First-principles data

Task: estimate the B3PW91 result for 2H-tungsten(IV) selenide in #194 (under +4.5% shear between [1-100] and [0001]).
Answer: calculated minimum direct band gap 2.598 eV
When unstrained WSe2 (P63/mmc) is measured, the smallest direct gap is 1.62 eV (300 K, piezoreflectance).

Task: estimate the GW (G0W0 from PBE) result for 2H-SiC in P63mc (at 15 GPa).
Answer: calculated minimum direct band gap 5.112 eV
Measurements on SiC (3C, F-43m) at ambient pressure find a smallest direct gap of 6.0 eV (298 K).

Q: What does PBEsol give for rhombohedral Ge3Si11 in #160 (under uniaxial strain of +0.5% in the [0001] direction) (remark: doubtful: the gap is so narrow that the bands may be inverted)?
A: The effective mass of electrons is 0.27 m0.

Q: What does PBE give for BaNb3O6 in R3m (+1% uniaxial strain along [0001])?
A: The density of states within about 0.2 eV of the Fermi energy is 0.357 states/eV per atom.